{"compound": "CsInP2", "space_group": "No. 113", "method": "HSE06 hybrid DFT", "theoretical min. direct gap [eV]": 2.29}
{"compound": "ThRu4P12", "space_group": "No. 204", "method": "HSE06 hybrid DFT", "theoretical min. direct gap [eV]": 0.72, "theoretical E_gap with SO coupling [eV]": 0.36, "D_calc [g/cc]": 6.49, "energy above the lowest-energy combination of other phases [meV per atom]": -12}
{"compound": "Si4O7(OH)2", "space_group": "No. 15", "method": "r2SCAN+rVV10", "theoretical min. direct gap [eV]": 6.44}
{"compound": "MgBeSi2N4", "space_group": "P21", "method": "r2SCAN meta-GGA", "theoretical min. direct gap [eV]": 5.85}
{"compound": "AgBS3", "space_group": "P21/c", "method": "HSE06 hybrid DFT", "theoretical min. direct gap [eV]": 2.52}
{"compound": "Sr2CaWO6", "space_group": "No. 44", "observed": "Sr2CaWO6 (double perovskite, P21/c): band gap 3.51 eV (powder, optical gap quoted from earlier work)", "method": "HSE06 hybrid DFT", "theoretical min. direct gap [eV]": 4.35}
{"compound": "LiBeBN2", "space_group": "Cccm", "method": "r2SCANh", "theoretical min. direct gap [eV]": 5.36, "D_calc [g/cc]": 1.87, "energy above the lowest-energy combination of other phases [meV per atom]": 82}
{"compound": "CdPt3O6", "space_group": "No. 65", "method": "HSE06 hybrid DFT", "theoretical min. direct gap [eV]": 1.25}
{"compound": "SrPbHgWO6", "space_group": "No. 146", "method": "HSE06 hybrid DFT", "theoretical min. direct gap [eV]": 2.83}
{"compound": "La3SbSe3", "space_group": "P213", "method": "HSEsol", "theoretical min. direct gap [eV]": 1.20, "theoretical E_gap with SO coupling [eV]": 1.18, "D_calc [g/cc]": 6.74, "energy above the lowest-energy combination of other phases [meV per atom]": 7}
{"compound": "Sc2ICl2", "space_group": "C2/m", "method": "HSE06 hybrid DFT", "theoretical min. direct gap [eV]": 1.07}
{"compound": "La2CI2", "space_group": "No. 164", "method": "HSE06 hybrid DFT", "theoretical min. direct gap [eV]": 0.95}